First-principles data

We ran PBEsol on NaSn2As2 (R-3m) and found that its mean atomic volume is 25.4 Å3/atom. In the lab, it shows a volume of 25.55 Å³/atom (diffraction).
We ran SevenNet-l3i5+D3(BJ) (machine-learned potential) on CsK3Cl4 (R-3m) (-0.8% strain applied along the [11-20] axis) and found that its mean atomic volume is 33.2 Å3/atom.
When Fe8Co7Ni (P4/mmm) is calculated with PBE, the mean atomic volume is 11.5 Å3/atom.
When 3R-MoSSe is calculated with rVV10, the mean atomic volume is 19.8 Å3/atom.
We ran PBEsol on AgAlSn (I4mm) and found that its mean atomic volume is 19.7 Å3/atom.
We ran PET-OMat-S (machine-learned potential) on CdMnTe2 (P3m1) (1.5 GPa) and found that its mean atomic volume is 32.8 Å3/atom.
When Al2AsSb (P3m1) (+1.5% strain applied along the [1-100] axis) is calculated with PBE, the mean atomic volume is 27.0 Å3/atom.
When Ti2WGe6 (C222) (ε_biax = +3% in the (001) plane) is calculated with r2SCAN, the mean atomic volume is 16.2 Å3/atom.
We ran rSCAN on rock-salt NbC (Fm-3m) and found that its mean atomic volume is 11.4 Å3/atom. Experimentally, it has a volume of 11.16 Å³/atom (diffraction).
We ran PBEsol on InGaAl4N6 (Cm) (-2.25% strain applied along the [010] axis) and found that its mean atomic volume is 11.2 Å3/atom.
When TaNbRu2 (I4/mmm) is calculated with PBE, the mean atomic volume is 16.0 Å3/atom.
When WHg3 (I4/mmm) is calculated with SevenNet-l3i5 (machine-learned potential), the mean atomic volume is 20.8 Å3/atom.